| formula | space group | case | theory | compression modulus [GPa] | observed |
|---|---|---|---|---|---|
| BaAl2 | No. 227 | same cell size and shape as CaAl2 | r2SCAN meta-GGA | 90 | - |
| InBAl2Sb4 | No. 25 | - | PET-OMAD-S (machine-learned potential) | 55 | - |
| MgCu2ZnO4 | No. 156 | - | SevenNet-0 (machine-learned potential) | 119 | - |
| Ti4TeO3 | No. 187 | - | SevenNet-0 (machine-learned potential) | 163 | - |
| Hg4ZnSe5 | R3m | - | PET-MAD-S 1.6 (machine-learned potential) | 48 | - |
| fcc Ir | Fm-3m | - | DFT (PBE) | 349 | bulk modulus = 341 GPa (fcc, 300 K, neon pressure medium, to 70 GPa, XRD compression) |
| MgAlSi | No. 129 | - | WC | 65 | - |
| Cd4HfSnO8 | P2/m | - | MACE-MPA-0 (machine-learned potential) | 132 | - |
| B2 RhAl | - | - | PET-OMat-S (machine-learned potential) | 190 | - |
| Mg2SnPCl3 | No. 123 | - | PET-MAD-S 1.6 (machine-learned potential) | 51 | - |
| zinc-blende ZnS | - | - | BLYP | 61 | bulk modulus = 77.1 GPa (sphalerite, 298 K, adiabatic) |
| In3SbP2 | No. 9 | - | MACE-MPA-0+D3(BJ) (machine-learned potential) | 61 | - |
| ordered AlTe0.5Se0.5 | No. 156 | - | rev-vdW-DF2 | 27 | - |
| In3GaAl2Sb6 | No. 156 | - | PET-OMat-S (machine-learned potential) | 41 | - |
| HfSiC2 | P3m1 | - | PET-OMat-S (machine-learned potential) | 161 | - |
| Sn2Si6CGe7 | No. 156 | - | PET-OMat-S (machine-learned potential) | 67 | - |
| HfGeO4 | P-421m | - | MACE-MPA-0+D3(BJ) (machine-learned potential) | 198 | HfGeO4 (I41/a): bulk modulus = 242 GPa (high-pressure angle-dispersive powder X-ray diffraction) |
| Al3As2Sb | No. 119 | - | PET-OMAD-S (machine-learned potential) | 60 | - |
| Ba2Cu3As2O2 | No. 139 | - | DFT (PBEsol) | 70 | - |
| In2NTe | R-3m | - | PET-OMat-S (machine-learned potential) | 75 | - |
| Mo | - | - | DFT (PBE) | 260 | bulk modulus = 261.2 GPa (bcc, polycrystal, 293 K) |
| rock-salt ZnTe | Fm-3m | - | DFT (PBE) | 54 | ZnTe (cubic ZnS type, F-43m): bulk modulus = 51 GPa (mean cation polyhedral modulus, equals crystal's by symmetry) |
| ScGaAlN3 | No. 44 | - | SevenNet-l3i5 (machine-learned potential) | 215 | - |
| ordered Si0.5Ge0.5 | No. 156 | - | GFN1-xTB (tight binding) | 77 | - |